FeCoPtNi (space group Pmmm) / PW91 / net spin moment 1.4 μB/atom; vs experimental value: FeCoPtNi (alloy, Fm-3m): saturation moment per atom 1.452 μB (50 K, isothermal magnetization)
α-germanium telluride (space group R3m, No. 160), (0001) biaxial strain, ε = +1% / PET-OMat-S (machine-learned potential) / wavenumber of the lowest-lying optical phonon at the Brillouin zone centre (negative if imaginary) 88.96 cm^-1
CoLiO4Sb (space group Imma, No. 74) / PBE+U / net spin moment 0.0 μB/atom
Na2SnSe3 (space group P-1) / HSE06@PBE / calculated direct band gap 1.971 eV
Ge2HfO8Zr (space group Cm, No. 8) / PBE / density ρ 5.906 g cm⁻³ / ⟨dNN⟩ 1.950 Å / lattice parameter along the a axis 10.97 Å / b lattice parameter 3.855 Å / cell length c 7.711 Å / cell angle beta (conventional cell) 110.6 °
rock-salt lutetium bismuthide (space group Fm-3m, No. 225), uniaxial [111] strain of +1.6%, laterally clamped / PBEsol / ⟨dNN⟩ 3.083 Å / minimum first-shell distance around Bi 3.083 Å / longest Bi bond length in the first coordination shell 3.083 Å
Ruddlesden–Popper LaLiO4Ti, (001) plane strained biaxially by -2.25%, remaining dimensions unchanged / PBE / total energy per atom referenced to zero strain 13.41 meV atom⁻¹ / direction-averaged in-plane stress σip (positive for tension) -7.610 GPa
Bi4O4SeTe (space group Cmmm, No. 65), ε_[010] = +2%, uniaxial / r2SCAN / cell volume per atom 20 Å³ per atom
Co3Ru3TaW (space group P4mm, No. 99), (001) biaxial strain, ε = -1.5% / PET-MAD-S 1.6 (machine-learned potential) / total energy per atom referenced to zero strain 7.401 meV atom⁻¹ / direction-averaged in-plane stress σip (positive for tension) -6.259 GPa
AgAu3Pd2 (space group C2/m, No. 12), (001) biaxial strain, ε = +0.5% / EAM (force field) / total energy per atom referenced to zero strain 0.544 meV atom⁻¹ / direction-averaged in-plane stress σip (positive for tension) 1.065 GPa
C3NbTaTi (space group P3m1, No. 156), (10-10) biaxial strain, ε = +2.25% / MACE-MPA-0 (machine-learned potential) / total energy per atom referenced to zero strain 20.77 meV atom⁻¹ / direction-averaged in-plane stress σip (positive for tension) 13.09 GPa
ferroelectric LiTaO3 (space group R3c) / LDA / calculated direct band gap 3.710 eV; vs experimental value: smallest direct gap 4.9 eV (298 K)
CaCr4S8 (space group R-3m, No. 166), (10-10)-layered antiferromagnetic order / r2SCAN (remark: doubtful: it includes the strain energy of another functional's geometry) / energy referenced to the state obtained from a ferromagnetic (FM) initial guess 55.10 meV per Cr atom
SeTeW, sheet, ε = +1% along the shortest lattice translation, zero transverse strain / PBEsol / electron affinity χ 3.5 eV
ordered WSe0.5Te1.5 (space group P3m1, No. 156), (0001) biaxial strain, ε = -1.6% / PBE+D3(BJ) (remark: doubtful) / mean electronic dielectric constant ε∞ 16.34 / mean long-wavelength refractive index 4.042
Ga2LaO6Sc (space group I-42m, No. 121) / r2SCAN / electron effective mass 1.54 m_0
AgLaO2 (space group R-3m, No. 166) / r2SCAN / wavenumber of the lowest-lying optical phonon at the Brillouin zone centre (negative if imaginary) 84.82 cm^-1
Co2MoO8W (space group P2, No. 3) / HSE06 / net spin moment 0.5 μB/atom
ordered Hf0.25Zr0.75O2 (space group Pmmm, No. 47), at 6 gigapascals / optB86b-vdW (remark: doubtful) / harmonic mean of the directional hole effective masses 0.719 m_0
Ga8P7As (space group R3), +2% biaxial strain in the (0001) plane / PBEsol / lattice parameter along the a axis 9.641 Å / cell length c 11.45 Å / density ρ 4.593 g cm⁻³ / ⟨dNN⟩ 2.346 Å / minimum first-shell distance around P 2.325 Å / longest P bond length in the first coordination shell 2.451 Å
galena (lead sulfide), ε_[001] = +0.8%, uniaxial / GLLB-SC / electron effective mass 0.20 m_0; vs experimental value: unstrained PbS (Fm-3m): electron mass 0.1 m_e
Cd2HgSSe2 (space group I-4m2) / r2SCAN / bulk modulus K 54 GPa
BiGeS4Sb (space group I-4m2, No. 119) / revTPSS (remark: doubtful: it includes the strain energy of another functional's geometry) / ΔHf -0.2 eV per atom
lithium manganese(III) oxide (space group P-1, No. 2), (001) biaxial strain, ε = -4.5% / PBE / harmonic mean of the directional hole effective masses 2.180 m_0 / maximum local spin moment 3.411 Bohr magnetons / total energy per atom referenced to zero strain 36.52 meV atom⁻¹ / direction-averaged in-plane stress σip (positive for tension) -14.07 GPa; vs experimental value: LiMnO2 (Pmmn): ordered moment 3.69 μB (for Mn, at 11 K, by neutron diffraction, on a powder)
ordered HfS0.5Se1.5 (space group P3m1, No. 156) / PBE+D3(BJ) / G_VRH 26.87 GPa / Hill-averaged Young's modulus 64.83 GPa / C11 124.0 GPa / C12 23.68 GPa / C13 8.66 GPa
SnGeTe2 (space group Pmc21) / rVV10 / ΔHf -0.2 eV per atom
bismuth oxysulfide (space group R-3m, No. 166) / optB88-vdW / cell volume per atom 20 Å³ per atom
Al2O6SrZr (space group I-42m, No. 121) / PBEsol / cell volume per atom 10 Å³ per atom
HfSnSe4, sheet, +2% uniaxial strain along a shortest lattice vector / PBE / lattice parameter along the a axis 3.828 Å / b lattice parameter 6.719 Å / ⟨dNN⟩ 2.710 Å / thickness d from the bottommost to the topmost atom 3.168 Å / minimum first-shell distance around Se 2.698 Å / longest Se bond length in the first coordination shell 2.800 Å
SeSnTe, sheet, cell parameters taken from WSeTe / PBEsol / workfunction 5.1 eV
Ba2HfO6Ru (space group P4/mmm, No. 123), (001) biaxial strain, ε = +1.6% / r2SCAN (remark: not the ground state; doubtful) / total energy per atom referenced to zero strain 5.763 meV atom⁻¹
ordered Mg0.5Zn0.5O (space group P3m1, No. 156) / PBE+D3(BJ) / cell volume per atom 12 Å³ per atom